First-principles data

According to PET-OMAD-S (machine-learned potential), monoclinic AlTl$_{4}$InSb$_{6}$ [Cm] (remark: without LO-TO splitting) has a highest Γ-point phonon frequency of 283 cm^-1.
At the RPBE level, Ba2ZrRuO6 [Fm-3m] shows a V/N of 14 Å3/atom.
According to PET-OMat-S (machine-learned potential), monoclinic Cd$_{4}$TiCaSb$_{4}$ [P2/m] (uniaxial [010] strain of +2.4%) has an E$_{strained}$ − E$_{unstrained}$ of 1.152 meV per atom and a uniaxial stress σ (positive in tension) of 0.491 GPa.
At the DFT (LDA) level, cubic perovskite cesium thallium trichloride [Fm-3m] shows a V/N of 32 Å3/atom.
According to DFT-r2SCAN, cubic TiSnPb$_{2}$O$_{6}$ [Fm-3m] has a direction-averaged hole mass m$_{h}$ (harmonic mean) of 0.556 mₑ.
According to MACE-MPA-0 (machine-learned potential), orthorhombic Ti$_{3}$CaBa$_{2}$O$_{9}$ [Amm2] has a V/N of 13 Å3/atom.
According to PET-OMAD-S (machine-learned potential), trigonal Ti$_{2}$HfN$_{3}$ [P-3m1] has a V/N of 10 Å3/atom.
At the DFT-PBEsol level, monoclinic Al$_{2}$In$_{2}$S$_{5}$O [C2] (uniaxial [100] strain of +1%) shows a V/N of 18 Å3/atom.
According to DFT-PBE, orthorhombic Ni$_{7}$Ca$_{3}$Si$_{4}$ [Pnnm] has a V/N of 15 Å3/atom.
At the DFT-HSE06 level, monoclinic SnCd$_{3}$In$_{2}$O$_{8}$ [Cm] shows a calculated energy gap of 1.5 eV.
At the DFT-PBE level, rhombohedral PbBeAs$_{2}$ [R3m] shows a density ρ of 6.287 g/cc, a nearest-neighbor distance averaged over all atoms of 2.427 Å, a unit cell dimension a of 4.059 Å, a unit-cell edge length c of 20.32 Å and an average distance from the Pb site to its 4 nearest neighbors of 2.725 Å.
According to r2SCAN+rVV10, hexagonal MoFe$_{2}$ [P6$_{3}$/mmc] has a total magnetic moment per atom of 1.5 Bohr magnetons per atom.
At the SevenNet-0 (machine-learned potential) level, orthorhombic AlGa$_{2}$As$_{3}$ [Imm2] (uniaxial [010] strain of +1.6%) shows a V/N of 24 Å3/atom.
According to DFT-PBEsol, rhombohedral Sn$_{2}$Au$_{3}$Ni$_{3}$ [R-3m] (+0.75% equibiaxial strain in (11-20)) has a V/N of 16 Å3/atom.
In experiments on Si0.5Ge0.5 (diamond-type random alloy, Fd-3m), the highest zone-centre phonon is 490 cm⁻¹ (film, 300 K, Raman scattering). At the Tersoff (force field) level, SiGe [P21/m] (+2% biaxial strain in the (001) plane, other dimensions held) (remark: without LO-TO splitting) shows a highest Γ-point phonon frequency of 492 cm^-1.
At the LAK level, orthorhombic NbTi$_{2}$N$_{3}$ [Immm] (+2.25% equibiaxial strain in (001)) shows a density of states N(E) averaged over approximately E$_{F}$ ± 0.2 eV of 0.417 states/eV per atom.
According to WC, Fe2CoCu [Pmmm] (on the lattice of Fe2CoPd) has a total magnetic moment per atom of 1.7 Bohr magnetons per atom.
At the WC level, RbLaSn2S6 [P4/mmm, tetragonal] shows a V/N of 25 Å3/atom.
According to PET-OMat-S (machine-learned potential), tetragonal WZrS$_{8}$ [P422] has a V/N of 19 Å3/atom.
At the DFT-r2SCAN level, tetragonal Ti$_{5}$PbBa$_{4}$O$_{15}$ [P4/mmm] (uniaxial [110] strain of -0.5%) shows a V/N of 13 Å3/atom.
According to DFT-PBE, monoclinic Al$_{5}$HfCaSb$_{5}$ [Cm] (-0.5% equibiaxial strain in (010)) has a density of states N(E) averaged over approximately E$_{F}$ ± 0.4 eV of 0.419 states/eV per atom.
At the DFT-r2SCAN level, trigonal Re$_{2}$SSe$_{3}$ [P-3m1] shows a density of states N(E) averaged over approximately E$_{F}$ ± 0.4 eV of 0.676 states/eV per atom.
At the DFT-PBEsol level, AlB2-type titanium diboride [P6/mmm] ((11-20)-plane biaxial strain: -3%, cell clamped out of plane) shows a nearest-neighbor distance averaged over all atoms of 1.894 Å, a shortest Ti–neighbor distance in the first coordination shell of 2.288 Å and a longest Ti–X distance (X = first-shell neighbor) of 2.321 Å.
According to rSCAN, defect chalcopyrite cadmium indium telluride has a direction-averaged hole mass m$_{h}$ (harmonic mean) of 0.212 mₑ.